Relaxed structures from a DFT study of Pd on Cd's site in CdSe (P63mc)

They can include metastable forms and reference structures, such as a clean host or a free molecule. Learned potentials proposed many of the starting structures, and made any amorphous part.

A periodic cell (Cd23PdSe24, charge +1, net moment 3 μB), relaxed in DD-RSH-CAM:
48
Lattice="8.6326 0 -7.0431 -4.3163 7.476 -7.0431 4.3163 7.476 7.0431" pbc="T T T"
Se 4.298 4.979 -7.922
Se 2.146 8.735 -7.936
Se 6.469 8.706 -7.939
Cd 6.454 6.208 -7.053
Cd 6.493 13.695 -7.051
Cd 4.31 2.511 -7.002
Pd 8.615 2.486 -7.03
Cd -2.183 6.223 -7.006
Cd 2.147 6.235 -7.035
Cd 4.319 9.97 -7.02
Cd 8.635 9.953 -7.035
Se 8.637 2.487 -4.536
Se 4.303 2.488 -4.36
Se -2.145 6.219 -4.361
Se 2.145 6.231 -4.384
Se 6.474 6.231 -4.416
Se 0.011 9.971 -4.404
Se 4.324 9.975 -4.384
Se 8.646 9.959 -4.385
Se 6.479 13.707 -4.412
Cd 6.465 1.233 -3.536
Cd 2.125 1.256 -3.509
Cd 0.014 4.95 -3.523
Cd 4.317 4.999 -3.534
Cd 8.626 5 -3.542
Cd -2.131 8.719 -3.539
Cd 2.167 8.723 -3.517
Cd 6.483 8.721 -3.523
Cd 0.018 12.454 -3.519
Cd 4.319 12.472 -3.522
Cd 8.624 12.453 -3.525
Se 4.321 4.991 -0.886
Se 8.639 4.987 -0.897
Se 2.147 8.682 -0.871
Se 6.504 8.716 -0.876
Se 0.004 12.447 -0.873
Se 4.292 12.489 -0.874
Se 2.027 1.321 -0.806
Se 0.009 4.835 -0.821
Se 10.885 8.789 -0.827
Cd 4.314 2.52 0.003
Cd 2.181 6.208 0.038
Cd 6.475 6.23 0.014
Cd 4.319 9.968 -0.046
Se 4.321 9.967 2.605
Se 2.167 6.237 2.679
Se 6.478 6.247 2.662
Cd 2.186 8.744 3.511

A periodic cell (Cd23PdSe24, net moment 2 μB), relaxed in DD-RSH-CAM:
48
Lattice="8.6326 0 -7.0431 -4.3163 7.476 -7.0431 4.3163 7.476 7.0431" pbc="T T T"
Cd 4.328 4.99 -10.571
Cd 6.408 8.765 -10.626
Se 6.445 8.734 -7.961
Se 4.295 4.981 -7.92
Se 2.152 8.724 -7.92
Cd 4.385 2.491 -7.034
Cd 2.142 6.223 -7.032
Cd 6.428 6.257 -7.035
Cd 8.623 9.931 -7.033
Cd 4.305 9.983 -7.031
Se 8.575 2.572 -4.514
Se 4.315 2.503 -4.389
Se -2.137 6.238 -4.374
Se 2.123 6.227 -4.377
Se 6.45 6.268 -4.386
Se -0.021 9.964 -4.425
Se 4.311 9.974 -4.386
Se 8.664 9.96 -4.378
Se 6.492 13.726 -4.404
Cd 6.482 1.268 -3.525
Cd 4.302 5.001 -3.524
Cd 8.616 5.026 -3.518
Cd 2.138 8.726 -3.527
Cd 6.482 8.751 -3.502
Cd -0.001 12.445 -3.522
Cd 4.329 12.479 -3.54
Cd -0.006 4.963 -3.428
Se 2.125 1.147 -0.909
Se 4.28 4.962 -0.874
Se 8.654 5.012 -0.872
Se 2.149 8.679 -0.873
Se 6.524 8.714 -0.858
Se -0.001 12.422 -0.872
Se 4.33 12.427 -0.894
Se -0.079 4.894 -0.759
Se 10.955 8.818 -0.802
Cd 4.255 2.448 -0.038
Pd 0.124 2.483 0.003
Cd 2.114 6.19 0.03
Cd 6.45 6.206 -0.019
Cd 10.832 6.271 -0.012
Cd 4.327 9.936 -0.021
Cd 2.174 13.634 0.015
Se 6.468 6.21 2.626
Se 4.34 9.988 2.628
Se 2.164 6.261 2.683
Cd 6.481 8.699 3.493
Cd 2.216 8.753 3.571

A periodic cell (Cd23PdSe24, charge -1, net moment 1 μB), relaxed in DD-RSH-CAM:
48
Lattice="8.6326 0 -7.0431 -4.3163 7.476 -7.0431 4.3163 7.476 7.0431" pbc="T T T"
Cd 4.335 5.028 -10.566
Se 4.289 4.986 -7.914
Se 2.132 8.725 -7.926
Se 6.464 8.703 -7.88
Cd -2.136 6.256 -7.07
Cd 2.136 6.232 -7.032
Cd 6.495 6.191 -7.045
Cd 4.292 9.969 -7.048
Pd 8.441 2.38 -6.861
Se 4.34 2.475 -4.405
Se -2.119 6.235 -4.398
Se 2.143 6.221 -4.376
Se 6.482 6.233 -4.379
Se 0.044 9.968 -4.404
Se 4.333 9.988 -4.392
Se 8.637 10.01 -4.423
Se 6.509 13.77 -4.426
Se 8.758 2.572 -4.341
Cd 6.586 1.332 -3.552
Cd 4.354 12.505 -3.559
Cd 4.321 4.97 -3.525
Cd 8.66 5.023 -3.458
Cd -2.109 8.724 -3.485
Cd 2.187 8.72 -3.508
Cd 6.501 8.73 -3.54
Cd 2.18 1.253 -3.419
Cd -0.012 4.958 -3.422
Se 10.806 8.761 -0.993
Se 4.282 4.95 -0.872
Se 2.146 8.663 -0.861
Se 6.479 8.712 -0.894
Se 4.317 12.441 -0.907
Se 0.005 12.458 -0.892
Se 2.013 1.256 -0.807
Se -0.086 4.81 -0.804
Se 8.633 5.01 -0.815
Cd 4.219 2.418 -0.029
Cd 2.04 6.121 -0.036
Cd 6.426 6.222 -0.003
Cd 10.82 6.318 -0.05
Cd 4.314 9.945 -0.025
Cd 8.673 9.94 -0.028
Cd -0.001 9.97 -0.026
Se 2.171 6.242 2.618
Se 6.486 6.256 2.646
Se 4.372 9.981 2.607
Cd 2.188 8.749 3.432
Cd 4.328 4.99 3.501

A periodic cell (Cd23PdSe24, charge -2), relaxed in DD-RSH-CAM:
48
Lattice="8.6326 0 -7.0431 -4.3163 7.476 -7.0431 4.3163 7.476 7.0431" pbc="T T T"
Cd 4.342 5.022 -10.587
Cd 6.408 8.775 -10.562
Se 4.326 4.968 -7.934
Se 2.143 8.708 -7.909
Se 6.474 8.696 -7.9
Cd 2.164 6.204 -7.067
Cd 6.578 6.152 -7.102
Cd -2.161 6.343 -7.1
Cd 4.308 9.946 -7.054
Pd 8.606 2.43 -7.019
Se 8.646 2.488 -4.499
Se 4.338 2.491 -4.431
Se 2.182 6.232 -4.413
Se 6.517 6.224 -4.421
Se -2.134 6.264 -4.429
Se -0.002 9.979 -4.405
Se 4.329 9.976 -4.395
Se 8.648 9.993 -4.42
Se 6.479 13.731 -4.408
Cd 6.558 1.308 -3.533
Cd 8.668 4.89 -3.535
Cd -0.001 5.012 -3.464
Cd 4.357 4.978 -3.538
Cd 2.151 8.73 -3.537
Cd 6.504 8.71 -3.546
Cd 10.794 8.714 -3.46
Cd 4.333 12.484 -3.525
Cd 2.192 1.278 -3.446
Se 2.05 1.325 -0.856
Se 0 4.81 -0.874
Se 4.297 4.976 -0.884
Se 8.621 4.968 -0.867
Se 2.139 8.714 -0.889
Se 6.442 8.714 -0.895
Se 10.853 8.766 -0.867
Se 4.299 12.446 -0.877
Se -0.011 12.487 -0.89
Cd 2.044 6.171 -0.068
Cd 8.676 9.9 -0.06
Cd 4.237 2.437 -0.043
Cd 6.456 6.215 -0.014
Cd 10.761 6.318 -0.045
Cd -0.012 9.993 -0.031
Cd 4.29 9.954 0.025
Se 2.149 6.244 2.604
Se 6.484 6.255 2.637
Se 4.325 9.977 2.645
Cd 4.307 5.007 3.498

A periodic cell (Cd23PdSe24, charge +4), relaxed in DD-RSH-CAM:
48
Lattice="8.6326 0 -7.0431 -4.3163 7.476 -7.0431 4.3163 7.476 7.0431" pbc="T T T"
Cd 2.087 8.669 -10.544
Se 4.298 4.986 -7.921
Se 6.504 8.695 -7.907
Se 2.16 8.768 -7.92
Cd 6.461 6.18 -7.071
Pd 8.573 2.523 -6.983
Cd 4.246 2.553 -6.959
Cd -2.202 6.256 -6.975
Cd 2.16 6.261 -7.029
Cd 4.355 9.976 -6.994
Cd 6.476 13.695 -7.038
Se 8.642 2.378 -4.582
Se 6.506 6.205 -4.451
Se 2.162 6.246 -4.378
Se 0.021 9.993 -4.377
Se 4.332 9.983 -4.369
Se 8.635 9.964 -4.369
Se 6.462 13.707 -4.412
Se 4.291 2.505 -4.323
Se -2.16 6.228 -4.336
Cd 0.022 4.932 -3.664
Cd 2.089 1.289 -3.514
Cd 4.338 5.025 -3.542
Cd 8.626 4.988 -3.534
Cd -2.065 8.702 -3.486
Cd 2.182 8.732 -3.509
Cd 6.481 8.702 -3.542
Cd 0.026 12.471 -3.49
Cd 4.301 12.467 -3.494
Cd 8.601 12.452 -3.525
Se 0.097 4.676 -0.907
Se 4.353 5.041 -0.895
Se 8.632 4.985 -0.9
Se 2.137 8.682 -0.868
Se 6.506 8.713 -0.892
Se 10.907 8.877 -0.78
Se -0.001 12.494 -0.848
Se 4.28 12.547 -0.847
Se 1.942 1.541 -0.71
Cd 4.317 9.992 -0.098
Cd 0.026 9.986 0.021
Cd 4.408 2.62 0.055
Cd 2.238 6.235 0.065
Cd 6.507 6.258 0.066
Se 4.285 9.937 2.575
Se 2.163 6.214 2.69
Se 6.479 6.277 2.711
Cd 2.157 8.73 3.491

A periodic cell (Cd23PdSe24, charge +3, net moment 1 μB), relaxed in DD-RSH-CAM:
48
Lattice="8.6326 0 -7.0431 -4.3163 7.476 -7.0431 4.3163 7.476 7.0431" pbc="T T T"
Se 4.301 4.995 -7.915
Se 6.472 8.726 -7.937
Se 2.151 8.756 -7.927
Cd 6.455 6.232 -7.057
Cd 4.326 2.534 -6.991
Pd 8.615 2.502 -7.015
Cd -2.171 6.23 -6.987
Cd 2.158 6.258 -7.025
Cd 4.327 9.991 -7.012
Cd 6.506 13.704 -7.041
Se 8.631 2.502 -4.555
Se 4.297 2.498 -4.351
Se 2.138 6.234 -4.372
Se 6.467 6.246 -4.418
Se 0.01 9.98 -4.401
Se 4.321 9.983 -4.375
Se 8.645 9.966 -4.372
Se 6.477 13.72 -4.404
Se -2.147 6.226 -4.343
Cd 6.452 1.239 -3.523
Cd 2.119 1.262 -3.502
Cd 0.009 4.942 -3.52
Cd 4.316 5.009 -3.53
Cd 8.613 5.02 -3.534
Cd -2.13 8.726 -3.536
Cd 2.162 8.724 -3.511
Cd 6.478 8.728 -3.514
Cd 0.016 12.454 -3.501
Cd 4.317 12.476 -3.507
Cd 8.617 12.462 -3.52
Se 4.324 5.006 -0.881
Se 8.647 5.008 -0.892
Se 2.154 8.693 -0.862
Se 6.526 8.724 -0.866
Se 0.015 12.457 -0.858
Se 4.302 12.505 -0.859
Se 2.008 1.339 -0.787
Se 0.015 4.825 -0.8
Se 10.925 8.819 -0.81
Cd 4.337 9.978 -0.054
Cd 4.319 2.539 0.007
Cd 6.484 6.239 0.032
Cd 0.012 9.962 0.017
Cd 2.194 6.226 0.056
Se 4.321 9.971 2.602
Se 2.168 6.242 2.696
Se 6.477 6.253 2.679
Cd 2.187 8.749 3.508

A periodic cell (Cd23PdSe24, charge +2, net moment 2 μB), relaxed in DD-RSH-CAM:
48
Lattice="8.6326 0 -7.0431 -4.3163 7.476 -7.0431 4.3163 7.476 7.0431" pbc="T T T"
Cd 2.147 8.707 -10.564
Se 4.292 4.982 -7.922
Se 2.147 8.74 -7.929
Se 6.468 8.711 -7.937
Cd 4.33 2.519 -6.998
Pd 8.615 2.487 -7.028
Cd -2.18 6.213 -7
Cd 2.145 6.241 -7.028
Cd 6.444 6.219 -7.046
Cd 4.321 9.983 -7.019
Cd 6.511 13.7 -7.049
Se 8.636 2.488 -4.541
Se 4.304 2.482 -4.362
Se -2.147 6.217 -4.36
Se 2.139 6.226 -4.382
Se 6.467 6.23 -4.413
Se 0.008 9.965 -4.407
Se 4.321 9.975 -4.385
Se 8.645 9.957 -4.384
Se 6.479 13.713 -4.417
Cd 0.007 4.943 -3.515
Cd 4.309 4.991 -3.534
Cd 8.617 5.001 -3.535
Cd -2.136 8.714 -3.531
Cd 2.163 8.718 -3.515
Cd 6.477 8.719 -3.519
Cd 0.01 12.446 -3.52
Cd 4.315 12.471 -3.525
Cd 8.618 12.452 -3.522
Se 4.316 4.987 -0.889
Se 8.645 4.999 -0.895
Se 2.153 8.681 -0.873
Se 6.523 8.714 -0.878
Se 0.008 12.439 -0.879
Se 4.293 12.492 -0.881
Se 2.01 1.319 -0.806
Se -0.001 4.826 -0.815
Se 10.916 8.805 -0.834
Cd 4.335 9.969 -0.062
Cd 4.31 2.519 0.005
Cd 2.183 6.209 0.042
Cd 6.475 6.229 0.016
Cd 0.011 9.949 0.012
Se 4.328 9.972 2.586
Se 2.163 6.238 2.678
Se 6.473 6.245 2.659
Cd 2.194 8.747 3.494
Cd 6.435 8.728 3.531

A periodic cell (Cd23PdSe24, charge +1, net moment 1 μB), relaxed in DD-RSH-CAM:
48
Lattice="8.6326 0 -7.0431 -4.3163 7.476 -7.0431 4.3163 7.476 7.0431" pbc="T T T"
Se 2.134 8.738 -7.961
Se 6.415 8.762 -7.977
Se 4.254 4.977 -7.916
Cd 4.389 2.51 -7.007
Cd 2.112 6.239 -7.021
Cd 6.32 6.32 -7.013
Cd 8.616 9.914 -7.038
Cd 4.282 10.019 -7.027
Se 8.665 2.548 -4.643
Se 4.309 2.476 -4.361
Se 2.102 6.22 -4.366
Se 6.428 6.245 -4.38
Se 0.008 9.95 -4.419
Se 4.315 9.971 -4.389
Se 8.644 9.957 -4.385
Se 6.487 13.735 -4.438
Se -2.157 6.203 -4.348
Cd 6.518 1.27 -3.574
Cd 8.611 5.004 -3.564
Cd -2.168 8.726 -3.588
Cd 4.329 12.48 -3.555
Cd 4.277 4.988 -3.526
Cd 2.163 8.714 -3.505
Cd 6.477 8.735 -3.502
Cd 0.01 12.433 -3.533
Cd 8.607 12.457 -3.524
Cd -0.022 4.953 -3.424
Se 4.249 4.948 -0.873
Se 8.65 5.034 -0.911
Se 2.158 8.664 -0.854
Se 6.56 8.697 -0.859
Se -0.009 12.398 -0.889
Se 4.322 12.418 -0.905
Se 2.033 1.106 -0.8
Se 11.034 8.863 -0.843
Se -0.167 4.918 -0.73
Pd 0.132 2.554 -0.111
Cd 4.26 2.456 -0.012
Cd 6.435 6.191 -0.018
Cd 10.85 6.265 -0.037
Cd 4.36 9.92 -0.029
Cd 2.109 6.181 0.056
Cd 2.161 13.528 0.062
Se 6.468 6.216 2.631
Se 4.358 9.988 2.63
Se 2.166 6.251 2.695
Cd 6.453 8.683 3.541
Cd 2.207 8.765 3.494

A periodic cell (Cd23PdSe24, charge +1, net moment 3 μB), relaxed in DD-RSH-CAM:
48
Lattice="8.6326 0 -7.0431 -4.3163 7.476 -7.0431 4.3163 7.476 7.0431" pbc="T T T"
Se 2.146 8.731 -7.951
Se 6.452 8.706 -7.96
Se 4.271 4.97 -7.92
Cd 6.495 13.698 -7.067
Cd 4.327 2.508 -6.997
Pd 8.623 2.48 -7.049
Cd 2.118 6.24 -7.031
Cd 6.401 6.229 -7.043
Cd 8.617 9.924 -7.038
Cd 4.304 9.985 -7.035
Se 8.643 2.5 -4.557
Se 4.31 2.488 -4.358
Se -2.156 6.209 -4.363
Se 2.125 6.24 -4.383
Se 6.448 6.235 -4.41
Se 0.013 9.956 -4.415
Se 4.325 9.973 -4.395
Se 8.646 9.956 -4.388
Se 6.477 13.71 -4.427
Cd 6.488 1.243 -3.558
Cd 8.616 5.013 -3.568
Cd -2.139 8.716 -3.567
Cd 0.003 4.957 -3.493
Cd 4.287 4.996 -3.524
Cd 2.172 8.726 -3.503
Cd 6.482 8.728 -3.513
Cd 0.012 12.438 -3.527
Cd 8.611 12.449 -3.523
Cd 4.321 12.472 -3.537
Se 4.296 4.974 -0.878
Se 8.636 4.99 -0.918
Se 2.152 8.678 -0.857
Se 6.512 8.707 -0.87
Se -0.011 12.422 -0.882
Se 4.286 12.471 -0.886
Se 2.024 1.293 -0.813
Se -0.013 4.844 -0.806
Se 10.892 8.793 -0.833
Cd 4.304 2.488 -0.013
Cd 2.16 6.202 0.048
Cd 6.459 6.206 -0.01
Cd 4.334 9.951 -0.035
Cd 2.122 13.648 0.041
Se 6.469 6.231 2.645
Se 4.341 9.976 2.617
Se 2.17 6.246 2.685
Cd 6.457 8.707 3.529
Cd 2.2 8.759 3.502

A periodic cell (Cd23PdSe24, net moment 2 μB), relaxed in HSE06 with forces of up to 0.15 eV/Å left:
48
Lattice="8.6326 0 -7.0431 -4.3163 7.476 -7.0431 4.3163 7.476 7.0431" pbc="T T T"
Cd 4.315 5.011 -10.567
Se 2.189 8.722 -7.975
Se 4.266 4.996 -7.917
Se 6.472 8.665 -7.946
Pd 8.583 2.311 -7.112
Cd 6.489 6.147 -7.068
Cd 8.602 9.975 -7.075
Cd 2.119 6.249 -7.029
Cd -2.169 6.267 -7.008
Cd 4.338 9.948 -7.044
Cd 0.087 9.998 -7.017
Se 8.707 2.487 -4.581
Se 4.31 2.508 -4.364
Se -2.121 6.225 -4.357
Se 2.145 6.233 -4.372
Se 6.496 6.238 -4.417
Se 0.06 10.004 -4.372
Se 4.332 9.994 -4.396
Se 8.63 10.002 -4.423
Se 6.484 13.738 -4.431
Cd 6.54 1.293 -3.602
Cd 8.653 4.96 -3.563
Cd -2.114 8.743 -3.557
Cd 0.016 4.936 -3.463
Cd 4.336 5.008 -3.526
Cd 2.199 8.725 -3.491
Cd 6.495 8.733 -3.539
Cd 10.771 8.749 -3.511
Cd 4.34 12.494 -3.516
Cd 2.166 1.279 -3.402
Se 4.321 4.995 -0.875
Se 8.616 4.963 -0.905
Se 6.404 8.715 -0.891
Se 10.676 8.812 -0.865
Se -0.015 12.495 -0.855
Se 4.284 12.455 -0.864
Se -0.016 4.746 -0.801
Se 2.109 8.649 -0.85
Se 2.176 1.338 -0.739
Cd 2.116 6.133 0.023
Cd 6.48 6.238 0.016
Cd 10.753 6.295 -0.048
Cd 4.252 9.95 0.007
Cd 8.512 9.996 0.034
Se 2.177 6.246 2.666
Se 6.5 6.286 2.669
Se 4.328 9.947 2.659
Cd 4.357 5.021 3.542

A periodic cell (Cd23PdSe24, net moment 2 μB), relaxed in DD-RSH-CAM:
48
Lattice="8.6326 0 -7.0431 -4.3163 7.476 -7.0431 4.3163 7.476 7.0431" pbc="T T T"
Cd 4.308 4.997 -10.564
Se 2.179 8.735 -7.964
Se 4.282 5 -7.913
Se 6.482 8.679 -7.922
Pd 8.557 2.373 -7.051
Cd 6.496 6.164 -7.058
Cd -2.171 6.288 -7.014
Cd 2.13 6.255 -7.032
Cd 0.051 9.998 -7.031
Cd 4.334 9.959 -7.034
Se 8.73 2.504 -4.525
Se 4.313 2.479 -4.373
Se -2.13 6.215 -4.361
Se 2.138 6.214 -4.376
Se 6.486 6.215 -4.407
Se 0.049 9.979 -4.383
Se 4.326 9.978 -4.389
Se 8.62 9.99 -4.422
Se 6.485 13.733 -4.425
Cd 6.548 1.288 -3.588
Cd 0.003 4.923 -3.467
Cd 4.321 4.979 -3.528
Cd 8.651 4.97 -3.532
Cd -2.111 8.722 -3.527
Cd 2.185 8.707 -3.5
Cd 6.487 8.71 -3.54
Cd 10.768 8.732 -3.548
Cd 0.027 12.472 -3.517
Cd 4.334 12.482 -3.524
Cd 2.149 1.266 -3.422
Se 4.326 5.003 -0.877
Se 8.627 4.975 -0.882
Se 2.124 8.676 -0.856
Se 6.428 8.726 -0.892
Se 10.7 8.783 -0.909
Se -0.003 12.5 -0.867
Se 4.285 12.483 -0.871
Se 2.121 1.36 -0.754
Se 0.007 4.783 -0.8
Cd 2.127 6.165 0.012
Cd 6.479 6.247 0.013
Cd 10.771 6.292 -0.039
Cd -0.015 9.994 -0.024
Cd 4.275 9.972 -0.015
Cd 8.555 9.988 0.019
Se 4.324 9.942 2.636
Se 2.174 6.23 2.655
Se 6.491 6.268 2.666
